DFT results

| Compound | Space group | System | Method | Remark | Result | expt. |
|---|---|---|---|---|---|---|
| HfVNb2Si4 | Pmmm | 20 GPa | DFT (PBE) | - | mean atomic volume 14 Å3/atom | - |
| PdSe2O5 | C2/c | - | rev-vdW-DF2 | - | calculated band gap 0.8 eV | - |
| TaNb2VO10 | Pm | - | HSEsol | - | calculated minimum direct band gap 3.210 eV | - |
| Fe2Pt3Ni3 | P4mm | biaxially strained by -1% in the (001) plane | DFT (PBEsol) | - | ε⊥ (normal to the (001) plane) 1.317 % | - |
| BaSrZrSnO6 | I-4 | - | DFT (PBEsol) | doubtful: it includes the strain energy of another functional's geometry | formation energy -2.9 eV/atom | - |
| NbBGe2 | R3m | - | revTPSS | - | calculated band gap 0.0 eV | - |
| MoTi7N8 | P2/m | - | GFN1-xTB (tight binding) | - | frequency of the lowest Γ-point optical mode (negative values denote imaginary frequencies) -91.97 1/cm | - |
| Ruddlesden–Popper Sr3V2O7 | - | ε_[001] = -1%, uniaxial | rSCAN | - | D(E) averaged from about 0.4 eV below to about 0.4 eV above EF 0.308 states/eV per atom | - |
| Ca4NiFe8O17 | P1 | - | r2SCAN meta-GGA | - | maximum site-projected spin moment 4.100 Bohr magnetons | - |
| trigonal tellurium | P3221 | - | PBEsol+D3 | - | frequency of the lowest Γ-point optical mode (negative values denote imaginary frequencies) 77.87 1/cm | - |
| YFeGe2O7 | C2/m | - | PBE+U | - | maximum site-projected spin moment 4.330 Bohr magnetons | - |
| Al2SeS | P-6m2 | - | PBE+D3(BJ) | without LO-TO splitting | highest Γ-point phonon frequency 483 1/cm | - |
| CsCdIBr2 | P4/mmm | lattice parameters set to CsPbIBr2 values | HSE06 hybrid DFT | - | calculated minimum direct band gap 1.190 eV | - |
| Ga2O3 (gallium(III) oxide) | P-3m1 | - | GW (G0W0@PBE) | - | calculated minimum direct band gap 3.923 eV | Ga2O3 (β, C2/m): smallest direct gap = 4.9 eV (ARPES) |
| SrSi2 | I4/mmm | - | DFT (PBE) | - | crystallographic density Dx 2.779 g/cc; avg. NN distance rNN 2.509 Å; a 4.505 Å; lattice constant c 8.465 Å; average first-shell bond length around the Si site 2.196 Å | SrSi2 (phase not stated): density = 3.35 g/cm³ (cubic) |
| MoV3O8 | Cm | 6 GPa | r2SCAN meta-GGA | - | a 12.23 Å; cell length b 3.674 Å; lattice constant c 6.322 Å; crystallographic density Dx 4.704 g/cc; avg. NN distance rNN 1.798 Å; d_min(Mo–first shell) 1.908 Å | - |
| ZrW3C4 | R-3m | lattice parameters set to ZrNb3C4 values | r2SCAN meta-GGA | - | D(E) averaged from about 0.2 eV below to about 0.2 eV above EF 0.445 states/eV per atom | - |
| MgSiO3 (magnesium metasilicate) | C2/m | 6 GPa | DFT (PBE) | - | crystallographic density Dx 3.380 g/cc; avg. NN distance rNN 1.701 Å; average distance from the Mg site to its 6 nearest neighbors 2.062 Å | MgSiO3 (enstatite (orthorhombic pyroxene), Pbca) at ambient pressure: density = 3.198 g/cm³ (single crystal, 298 K) |
| ordered Sn0.5Ge0.25Si0.25 | Pmm2 | ε_[100] = -2.25%, uniaxial | DFT (PBE) | - | E_strain 3.843 meV/atom; uniaxial normal stress (compression negative) -1.762 GPa | - |
| Cs2LiSbI6 | Fm-3m | biaxially strained by +0.75% in the (001) plane | r2SCAN meta-GGA | doubtful | mh* (harmonic average over directions) 0.931 mₑ | - |
| W3Ge2Si4 | I4/mmm | +1.5% biaxial strain in the (001) plane | PET-OMAD-S (machine-learned potential) | - | mean atomic volume 14 Å3/atom | - |
| MgCd2SnO4 | P3m1 | - | r2SCAN meta-GGA | - | crystallographic density Dx 5.656 g/cc; avg. NN distance rNN 2.125 Å; a 3.489 Å; lattice constant c 12.02 Å; average distance from the Sn site to its 4 nearest neighbors 2.329 Å | - |
| Al2NP | P3m1 | (10-10)-plane biaxial strain: -2.25%, cell clamped out of plane | DFT (PBE) | - | frequency of the lowest Γ-point optical mode (negative values denote imaginary frequencies) 140.6 1/cm | - |
| hexagonal cadmium sulphide | - | - | PBE+D3 | without LO-TO splitting | highest Γ-point phonon frequency 306 1/cm | CdS (F-43m): highest zone-centre phonon = 246 cm⁻¹ (film, 4.1 nm, 100 K, in situ resonant Raman) |
| HfZrTiN3 | C2/c | - | DFT (PBEsol) | - | crystallographic density Dx 9.116 g/cc; avg. NN distance rNN 2.178 Å; a 5.431 Å; cell length b 9.421 Å; lattice constant c 5.435 Å; β (conventional cell) 109.6 degrees | - |
| Ti (titanium) | P6/mmm | - | MEAM (force field) | - | energy relative to hcp 143.6 meV/atom | - |
| MgZnHgTe3 | C2221 | - | PET-MAD-S 1.6 (machine-learned potential) | - | polycrystalline shear modulus in the Voigt-Reuss-Hill approximation 16.12 GPa; E_VRH 42.72 GPa; maximum phonon frequency at Γ (simulation cell) 274.5 1/cm; energy per atom referenced to the Imm2 atomic arrangement 0.629 meV/atom | - |
| TiCu3O4 | P2/m | at 4.5 GPa | HSE06 hybrid DFT | - | calculated band gap 2.0 eV | TiCu3O4 (phase not stated) at ambient pressure: optical gap = 2.15 eV (powder, Tauc plot with exponent 1/2, UV-Vis DRS Tauc plot) |
| Cs2TlGaCl3F3 | R3m | - | LAK | - | calculated minimum direct band gap 2.022 eV | - |
| Cr4MnFeB4 | P4/m | - | DFT (PBEsol) | - | D(E) averaged from about 0.2 eV below to about 0.2 eV above EF 0.773 states/eV per atom; spin polarization near the Fermi level 1.64 %; maximum site-projected spin moment 1.463 Bohr magnetons | - |
| Cs2AuAsCl6 | Fm-3m | - | LAK | - | calculated minimum direct band gap 1.851 eV | - |
| Mg3CdNi2Te6 | Pm | - | DFT (PBE) | - | mean atomic volume 31 Å3/atom | - |